formula  symmetry  case  measured  method  V/N [Å3/atom]
VOI2  No. 44  -  -  r²SCAN+U+rVV10  25.5
Ba2TeSe3  No. 7  -  -  r²SCAN+rVV10  34.8
NaBa2Sn2As4  C2/m  -  -  DFT-r2SCAN  31.2
YFe2Co2  No. 139  -  -  DFT-r2SCAN  15.1
FeRuO4  No. 109  -  -  r²SCAN+U  10.5
Gd4O2N3H  No. 160  -  -  DFT-r2SCAN  13.9
rock-salt EuSe  No. 225  -  volume 29.66 Å³/atom (diffraction)  r²SCAN+rVV10  28.1
HgCl  C2/c  -  HgCl (I4/mmm): volume 27.35 Å³/atom (diffraction)  r²SCAN+rVV10  26.8
CaMg2F6  No. 139  -  -  DFT-r2SCAN  11.1
KBa3MgSb3  No. 6  -  -  DFT-HSE06  40.3
TiIrP  No. 62  -  -  DFT-PBE  14.1
CrOCl  Pmmn  -  -  r²SCAN+U  16.6
IrMoO4  No. 113  -  -  DFT-PBE  11.2
TlHgF3  No. 221  -  -  r²SCAN+rVV10  18.2
Li2CrMoO4  No. 74  -  -  r²SCAN+U  9.5
CuCoF6  C2/m  -  -  r²SCAN+U  12.1
Ag2Te4IBr  No. 5  -  -  r²SCAN+rVV10  33.6
LiCoMnO4  Imma  -  -  DFT-PBE  9.5
CaSnF6  No. 225  -  -  DFT-PBE  19.4
La2In3Sn3  No. 47  -  -  DFT-r2SCAN  27.4
FrBa2NpO6  No. 2  without spin polarization  -  DFT-r2SCAN  19.1
CsMnSbSe3  No. 36  -  -  r²SCAN+rVV10  30.6
MgSc2Cl6  No. 43  -  -  DFT-r2SCAN  23.3
BaHo2NiO5  No. 71  -  volume 13.66 Å³/atom (diffraction)  DFT-PBE  13.7